DFT results

With r²SCAN, at 300 K with vibrations, we obtain for Sr₆Y₂Al₄O₁₅ (space group C2) a volume at 300 K with vibrations by r2SCAN of 14.55 Å³ per atom.

With r2SCAN, we obtain for BaPdSb₂ (space group Cmcm) a volume of 28.5 Å³ per atom.

Calculations on zirconium diselenide (space group P-3m1) with Boltzmann equation in r²SCAN+rVV10 yield a share of the lattice thermal conductivity that is tunnelling between modes at 300 K by the Boltzmann equation in r2SCAN of 1.00 %, a ratio of the best direction's lattice thermal conductivity to the worst's at 300 K by the Boltzmann equation in r2SCAN of 4.97, a lattice thermal conductivity in its worst direction at 300 K by the Boltzmann equation in r2SCAN of 2.21 W/(m K), a mean width of the phonons, as a share of their frequency, at 300 K by the Boltzmann equation in r2SCAN of 1.80 % and a mean lattice thermal conductivity at 300 K by the Boltzmann equation in r2SCAN of 8.06 W/(m K).

Calculations on BiSbTe₃ (space group P2/m) with r²SCAN+rVV10 yield a density of 6.97 g/cm³, an energy above competing phases of 0 meV/atom and a cohesive energy of 2.77 eV/atom.

Calculations on AgCdInS₃ (space group Cm) with HSE06 with spin-orbit coupling where it matters, averaged at 300 K, over all directions yield a mean hole mass in HSE06 of 0.77 mₑ.

With r2SCAN, we obtain for ZrNbPt₆ (space group P4/mmm) an energy of formation of -0.82 eV per atom.

Experiment gives GaP (F-43m) a smallest direct gap of 2.9 eV (sphalerite). Calculations on cubic gallium phosphide with HSE06 yield a calculated least direct gap of 2.86 eV.

With r2SCAN, we obtain for the (1 0 5) face of LaPtGe (space group I4₁md) a surface energy of 1.19 J/m².

Calculations on the (0 1 0) face of AgCu₂PS₄ (space group Pmn2₁) with r2SCAN yield a surface energy of 0.21 J/m².

Calculations on Nb4GaC2 (space group P63/mmc) with r2SCAN yield a shear modulus of 116 GPa and a Young's modulus of 293 GPa.

Calculations on the (21-31) face of CaCu₃Ga₂ (space group P6/mmm) with r2SCAN yield a surface energy of 1.13 J/m².

Measurements on ZrGe2 (Cmcm) find a volume of 17.78 Å³/atom (diffraction). Calculations on zirconium digermanide (space group Cmcm) with r2SCAN yield a volume of 18.3 Å³ per atom.

With r2SCAN, we obtain for Ba₂Cr₂Ti₄O₁₃ (space group C2/m) a volume of 12.5 Å³ per atom.

With r2SCAN, we obtain for V3WAl2C2 (space group P3m1) a calculated band gap of 0.00 eV.

Calculations on the (30-31) surface of Co3Ni (space group P63/mmc) with r2SCAN yield a surface energy of 2.60 J/m².

Calculations on ScCrTeO₆ (space group P-31c) with r2SCAN yield a largest atomic moment of 2.38 μB, a magnetisation of 0.00 T and a lead of parallel spins over the best other order of -9 meV per magnetic atom.